First-principles data

GGA-PBEsol run on C15 YFe2 finished: volume = 15.0 Å³ per atom
rev-vdW-DF2 run on ThSi (space group Pnma) finished: volume = 24.1 Å³ per atom [observed: volume = 24.08 Å³/atom (diffraction)]